* Ti4HfRuC2N4 in C2: GGA-PBE (remark: doubtful: it includes the strain energy of another functional's geometry) E_f -1.14 eV/atom
* ordered InAs0.25P0.75 in #38: GGA-PBE E_f -0.22 eV/atom
* MoSeS (molybdenum sulfoselenide) in #12, nanosheet, 1 monolayer: PBE+D3(BJ) E_f -0.75 eV/atom
* FeNiB2 in #31: GGA-PBEsol E_f -0.41 eV/atom
* Fe6Sn3SiGe2 in #156: GGA-PBEsol E_f -0.11 eV/atom
* ordered PbSe0.5Te0.5 in #166: GGA-PBEsol E_f -0.44 eV/atom
* Al2GaP2As in #156: MACE-MPA-0+D3(BJ) (machine-learned potential) E_f -0.47 eV/atom
* ordered Na0.5Li2.5Sb in #156: DFT-LDA E_f -0.63 eV/atom
* ordered Al0.25In0.75P0.5As0.5 in #6: GGA-PBE E_f -0.32 eV/atom
* ordered In0.5Ga0.5Se0.5S0.5, nanosheet: GGA-PBEsol E_f -0.53 eV/atom
* In2Al5AsSbP5 in Cm: DFT-LDA (remark: doubtful: it includes the strain energy of another functional's geometry) E_f -0.42 eV/atom
* MoReS4 in Cm: DFT-LDA E_f -0.84 eV/atom
* In5GaSe6 in #8, nanosheet, 1 monolayer: PBE+D3(BJ) E_f -0.43 eV/atom
* Zr3TiGe4Si4 in C222: r²SCAN+rVV10+SOC (remark: doubtful: it includes the strain energy of another functional's geometry) E_f -0.52 eV/atom
* Ge3N4 (trigermanium tetranitride) in #159: GGA-PBEsol E_f -0.16 eV/atom; vs experimental value: Ge3N4 (phase not stated): formation enthalpy -63 kJ/mol
* Li4SeSO8 in #2: GGA-PBE (remark: doubtful: it includes the strain energy of another functional's geometry) E_f -1.47 eV/atom
* ScInO3 in #161: GGA-PBEsol E_f -2.62 eV/atom
* ordered Hf0.5Ti0.5NCl in #11: SevenNet-0+D3(BJ) (machine-learned potential) E_f -1.84 eV/atom
* alpha-caesium lead triiodide in #221: PET-OMAD-S (machine-learned potential) E_f -1.12 eV/atom; vs experimental value: CsPbI3 (Pnma): formation enthalpy -538.9 kJ/mol (solution calorimetry in DMSO)
* epsilon-Au3In: SevenNet-0 (machine-learned potential) E_f -0.13 eV/atom
* CaAs3 in C2/m: PET-OMAD-S (machine-learned potential) E_f -0.58 eV/atom
* HFeSe2 in Pnnm: vdW-DF-C09 (remark: doubtful: it includes the strain energy of another functional's geometry) E_f -0.11 eV/atom
* Cs2AgBiI6 (caesium silver bismuth iodide) in #225: GGA-PBE (remark: doubtful: it includes the strain energy of another functional's geometry) E_f -0.98 eV/atom
* Zr2TiC3 in #71: PET-OMAD-S (machine-learned potential) E_f -0.87 eV/atom